* rhombohedral AuSn₂Te (R3̄m): r2SCAN+rVV10 distance between the nearest gold and tin atoms 2.82 angstrom, distance between the nearest tin and tellurium atoms 3.13 angstrom
* HfTi2Fe9 (R-3m): r2SCAN (remark: metallic, and in good metals electrons carry most of the heat) Pugh's ratio B/G 1.70, longitudinal speed of sound 5.93 km/s, shear wave velocity 3.41 km/s, mean sound speed 3.78 km/s, Debye temperature 475 K, minimum lattice thermal conductivity κ_min 1.3 W/m·K
* KTaWO6 (Ima2): r2SCAN electron effective mass along the a axis 1.2 mₑ, effective mass of electrons along the crystallographic b axis 2.0 mₑ, electron effective mass along the c axis 2.2 mₑ
* Li4MnPtO6 (C2): r2SCAN+U average volume of lithium atoms by Bader partitioning 2.9 Å3, average volume of manganese atoms by Bader partitioning 6.6 Å3, average volume of platinum atoms by Bader partitioning 12.2 Å3, average volume of oxygen atoms by Bader partitioning 12.4 Å3
* monoclinic AgTeSe₃ (C2/m): r2SCAN+rVV10 calculated band gap 0.00 eV
* cubic hafnium(IV) nitride (Hf₃N₄) (Fd3̄m): r2SCAN rigidity modulus 103 GPa, elastic modulus 269 GPa, Poisson's ratio σ 0.31, crystal density 10.6 g cm⁻³, bulk modulus under hydrostatic loading 230 GPa, universal anisotropy index A^U 0.24 [measured: Hf3N4 (I-43d): bulk modulus 227 GPa (powder, compression measurements); Hf3N4 (cubic (c-Hf3N4), I-43d): density 13.06 g/cm³]
* tetragonal Ta₃W₂Pd (P4/mmm): r2SCAN L* 83, a* value -2, b* (CIELAB color) 7, C* value in CIELAB color space 7
* trigonal LaYZn₂Ga₂ (P3̄m1): r2SCAN bulk modulus 74 GPa